{"compound": "TiPb2NbO6", "space_group": "Pmm2", "method": "MACE-MPA-0 (machine-learned potential)", "bulk modulus B [GPa]": 76}
{"compound": "cubic ordered PbHf0.5Zr0.5O3", "space_group": "Fm-3m", "system": "fixed Pb2HfTiO6 cell", "method": "SCAN", "average electron effective mass [mₑ]": 0.27}
{"compound": "monoclinic PtS4Se2W2", "space_group": "Cm", "method": "GFN1-xTB (tight binding)", "remark": "doubtful: it relaxed to a cell whose proportions differ from the given one's by over 8%", "volume [A^3/atom]": 18.4}
{"compound": "ZrTaSiN", "space_group": "R3m", "method": "DFT-LDA", "formation energy [eV per atom]": -1.00}
{"compound": "AlB2Mn2 MAB phase", "system": "uniaxially strained by +1% along [100]", "method": "DFT-LDA", "magnetic moment [Bohr magnetons per atom]": 0.12}
{"compound": "Br2Cd", "system": "two-dimensional (2D) nanosheet, fixed CdCl2 cell", "method": "HSE06@PBE", "CBM depth below vacuum [eV]": 3.34}
{"compound": "orthorhombic LiMnO2", "space_group": "Fddd", "system": "-2.25% isotropic strain within the (001) plane", "method": "RPBE", "largest on-site spin moment [μ_B]": 3.358, "experiment": "LiMnO2 (Pmmn): ordered moment = 3.69 μB (for Mn, at 11 K, by neutron diffraction, on a powder)"}
{"compound": "orthorhombic Cs2S3", "space_group": "Cmc21", "system": "fixed Cs2Se3 cell", "method": "r²SCAN", "average electron effective mass [mₑ]": 0.75}